| Compound | Symmetry | System | Theory | Remark | Result | observed |
|---|---|---|---|---|---|---|
| CuAu-ordered silver indium diselenide | - | (110) plane strained biaxially by -1.5% | MACE-MPA-0+D3(BJ) (machine-learned potential) | - | minimum optical phonon frequency ω_min at the Γ point (imaginary modes negative) 20.04 1/cm | - |
| zirconium(IV) sulfide | P21/c, No. 14 | (001) plane strained biaxially by -1.2% | GGA-PBEsol | - | hole effective mass (harmonic mean over directions) 0.418 m₀; strain energy 2.559 meV per atom; mean biaxial stress (tension positive) -1.659 GPa | - |
| VAlO3 | R32 | - | revPBE | - | computed bandgap 0.0 eV | - |
| Mo4Se7Te | Cm | - | HSE06@PBE | - | computed E_g^dir 1.532 eV | - |
| rutile MgF2 | P42/mnm | -2.4% biaxial strain in the (001) plane | r2SCAN+D3(BJ) | - | computed E_g^dir 8.313 eV | unstrained MgF2 (P42/mnm): band gap = 12.4 eV (reflectance) |
| Tl3BiSbCl9 | P3m1, No. 156 | - | GGA-PBE | - | D_calc 4.290 g/cm3; mean nearest-neighbour (NN) spacing 2.764 Å; a-axis length 7.730 Å; unit cell dimension c 9.446 Å; ⟨d⟩ from the Tl site to its 12 NNs 3.852 Å | - |
| CoPdSi2 | P21, No. 4 | ε_[010] = -1.5%, uniaxial | GGA-PBE | - | average DOS within approximately ±0.2 eV of the Fermi level 0.416 states/eV per atom | - |
| Ga2AlN3 | P3m1, No. 156 | - | DFT-LDA | - | hole effective mass (harmonic mean over directions) 0.636 m₀ | - |
| Al3V3N8 | P-6, No. 174 | - | GGA-PBE | - | mean atomic volume 13 A^3/atom | - |
| InGaSe2 | P-6m2, No. 187 | - | GGA-PBEsol | - | electron effective mass m* 0.08 m₀ | - |
| InGa2As2Sb | Imm2, No. 44 | - | PET-OMat-S (machine-learned potential) | - | bulk modulus B_0 49 GPa | - |
| Pb2HfSnO6 | P4/mmm, No. 123 | - | HSE06@PBE | - | computed bandgap 3.6 eV | - |
| paraelectric LN | - | - | PET-OMAD-S (machine-learned potential) | - | mean atomic volume 11 A^3/atom | volume = 10.29 Å³/atom (diffraction) |
| Ga3As2Sb | P3m1, No. 156 | - | GGA-PBEsol | - | mean atomic volume 25 A^3/atom | - |
| monoclinic NbTe2 | C2/m | - | PBE+D3(BJ) | - | D_calc 7.698 g/cm3; mean nearest-neighbour (NN) spacing 2.740 Å; a-axis length 14.39 Å; unit-cell parameter b 3.607 Å; unit cell dimension c 9.201 Å; lattice parameter β (conventional cell) 109.4 deg | density = 7.62 g/cm³, a = 19.39, b = 3.642, c = 9.375 Å (distorted 1T (1T') monoclinic, 300 K, X-ray diffraction, on the paper's own axes) |
| W3VS6Se2 | P3m1, No. 156 | - | GGA-PBE | doubtful: it includes the strain energy of another functional's geometry | formation energy from the elements -0.8 eV/atom | - |